As measured, MgZn2O3 (alloy, P63mc) has a band gap of 3.99 eV (film, optical transmission). HSE06@PBE predicts that MgZn<sub>2</sub>O<sub>3</sub> (magnesium zinc oxide) (#156) has a calculated minimum direct band gap of 2.948 eV.
Measurements on SnO2 (Pbcn) find a band gap of 3.74 eV (film, optical transmission). HSE06@PBE predicts that alpha-PbO2-type SnO<sub>2</sub> (#60) has a calculated minimum direct band gap of 2.650 eV.
HSE06@PBE predicts that a sheet of GeSb2Te4 has a calculated minimum direct band gap of 0.887 eV.
LDA gives SrPbTi<sub>2</sub>O<sub>6</sub> (strontium lead titanium oxide) (#121) a calculated minimum direct band gap of 1.969 eV.
GGA-PBE gives KSn<sub>4</sub>P<sub>3</sub>O<sub>12</sub> (#161) ((0001)-plane biaxial strain: -2.4%) a calculated minimum direct band gap of 3.692 eV.
GFN1-xTB (tight binding) gives a two-dimensional structure of ZrS<sub>2</sub> (zirconium sulfide) (uniaxial ε = +0.75% along the shortest lattice translation) a calculated minimum direct band gap of 1.110 eV.
PBE+SOC gives InAlPSb (#160) (remark: doubtful: the gap is so narrow that the bands may be crossed or inverted) a calculated minimum direct band gap of 0.066 eV.
GGA-PBEsol predicts that Ge<sub>2</sub>ZrTiO<sub>6</sub> (#123) (at 8 GPa) has a calculated minimum direct band gap of 1.482 eV.
HSE predicts that NaLiV2O6 (C2/c) has a calculated minimum direct band gap of 4.722 eV.
HSE06@PBE predicts that InHF<sub>2</sub> (#123) ((001)-plane biaxial strain: -1.5%) has a calculated minimum direct band gap of 3.868 eV.
GW (G0W0 from PBE) gives ScInAlN<sub>3</sub> (scandium indium aluminum nitride) (#156) (+1% biaxial strain in (0001), no Poisson relaxation) a calculated minimum direct band gap of 3.309 eV.
vdW-DF-cx gives W4S5Se3 (P3m1) (-1.5% biaxial strain in the (0001) plane, other dimensions held) a calculated minimum direct band gap of 1.219 eV.